Calculated properties

MnNiGa2 in P4/mmm
functional: MACE-MPA-0 (machine-learned potential)
remark: doubtful: it relaxed to a cell whose proportions differ from the given one's by over 8%
elastic constant C44: 74.32 GPa
Poisson's ratio from the Hill-averaged bulk and shear moduli: 0.353
isotropic aggregate VP: 4.631 km/s
aggregate shear-wave velocity VS: 2.206 km/s
ΘD (elastic): 313.0 K

SrPtGa6 in P4/mmm
functional: MACE-MPA-0 (machine-learned potential)
elastic constant C44: 30.63 GPa
Poisson's ratio from the Hill-averaged bulk and shear moduli: 0.302
isotropic aggregate VP: 3.752 km/s
aggregate shear-wave velocity VS: 1.997 km/s
ΘD (elastic): 243.5 K

MnCo3Pd2Ni2 in P-4m2
functional: PET-OMat-S (machine-learned potential)
elastic constant C44: 103.2 GPa
Poisson's ratio from the Hill-averaged bulk and shear moduli: 0.309
isotropic aggregate VP: 5.158 km/s
aggregate shear-wave velocity VS: 2.710 km/s
ΘD (elastic): 390.1 K

AgInTe₂ in I4̄2d, no. 122
functional: DFT-PBEsol
elastic constant C44: 20.23 GPa
Poisson's ratio from the Hill-averaged bulk and shear moduli: 0.353
isotropic aggregate VP: 3.259 km/s
aggregate shear-wave velocity VS: 1.551 km/s
ΘD (elastic): 162.0 K
observed: longitudinal speed of sound 3.12 km/s (at room temperature, by ultrasonic pulse-echo, on a polycrystal), transverse speed of sound 1.516 km/s (diamond-like, ceramic, ultrasonic resonance interference), Debye temperature 156 K (chalcopyrite, calorimetric, 0 K value, low-temperature specific heat)

Mn4Pd3Ni in I4/mmm
functional: DFT-PBEsol
elastic constant C44: 98.09 GPa
Poisson's ratio from the Hill-averaged bulk and shear moduli: 0.344
isotropic aggregate VP: 5.055 km/s
aggregate shear-wave velocity VS: 2.464 km/s
ΘD (elastic): 343.6 K

Zr5W2 in R-3m
functional: PET-MAD-S 1.6 (machine-learned potential)
remark: doubtful: the cells may differ in a second way, such as a distortion that only some of them made, so their differences needn't come from the stated change
elastic constant C44: 8.56 GPa

Nb₆FeSb₂ in P6̄2m, no. 189
functional: MACE-MPA-0 (machine-learned potential)
elastic constant C44: 63.96 GPa
Poisson's ratio from the Hill-averaged bulk and shear moduli: 0.375
isotropic aggregate VP: 5.362 km/s
aggregate shear-wave velocity VS: 2.398 km/s
ΘD (elastic): 305.7 K

GaAl₃P₃Sb in R3m, no. 160
functional: GFN1-xTB (tight binding)
elastic constant C44: 26.10 GPa
Poisson's ratio from the Hill-averaged bulk and shear moduli: 0.314
Vickers hardness (empirical model): 4.559 GPa
isotropic aggregate VP: 5.743 km/s
aggregate shear-wave velocity VS: 2.991 km/s
ΘD (elastic): 353.1 K

Hf₃TiBi₂As₂ in P3m1, no. 156
functional: PET-OMAD-S (machine-learned potential)
elastic constant C44: 97.20 GPa
Poisson's ratio from the Hill-averaged bulk and shear moduli: 0.279
isotropic aggregate VP: 4.004 km/s
aggregate shear-wave velocity VS: 2.219 km/s
ΘD (elastic): 265.6 K

U₂N₂Te in P3̄m1, no. 164
functional: MACE-MPA-0 (machine-learned potential)
elastic constant C44: 69.45 GPa
Poisson's ratio from the Hill-averaged bulk and shear moduli: 0.281
isotropic aggregate VP: 4.212 km/s
aggregate shear-wave velocity VS: 2.323 km/s
ΘD (elastic): 288.5 K

AgInSn in F4̄3m, no. 216
functional: DFT-r2SCAN
elastic constant C44: 14.90 GPa
Poisson's ratio from the Hill-averaged bulk and shear moduli: 0.400
isotropic aggregate VP: 3.231 km/s
aggregate shear-wave velocity VS: 1.320 km/s
ΘD (elastic): 152.8 K

Cd₂ScPd₃ in P4/mmm, no. 123
functional: PET-OMat-S (machine-learned potential)
elastic constant C44: 47.16 GPa
Poisson's ratio from the Hill-averaged bulk and shear moduli: 0.379

K₂MgH₄ in I4/mmm, no. 139
functional: SevenNet-0 (machine-learned potential)
elastic constant C44: 18.61 GPa
Poisson's ratio from the Hill-averaged bulk and shear moduli: 0.235
isotropic aggregate VP: 5.848 km/s
aggregate shear-wave velocity VS: 3.442 km/s
ΘD (elastic): 451.1 K

Cu2NiSn in P4/nmm
functional: PET-OMat-S (machine-learned potential)
elastic constant C44: 56.63 GPa
Poisson's ratio from the Hill-averaged bulk and shear moduli: 0.381
isotropic aggregate VP: 4.326 km/s
aggregate shear-wave velocity VS: 1.894 km/s
ΘD (elastic): 264.9 K

Pb₄CdSe₅ in I4/mmm, no. 139
functional: MACE-MPA-0 (machine-learned potential)
elastic constant C44: 13.14 GPa
Poisson's ratio from the Hill-averaged bulk and shear moduli: 0.279
isotropic aggregate VP: 2.975 km/s
aggregate shear-wave velocity VS: 1.647 km/s
ΘD (elastic): 177.7 K

HfTi₃CrC₅ in R3m, no. 160
functional: PET-OMat-S (machine-learned potential)
elastic constant C44: 166.5 GPa
Poisson's ratio from the Hill-averaged bulk and shear moduli: 0.238
isotropic aggregate VP: 8.082 km/s
aggregate shear-wave velocity VS: 4.740 km/s
ΘD (elastic): 718.5 K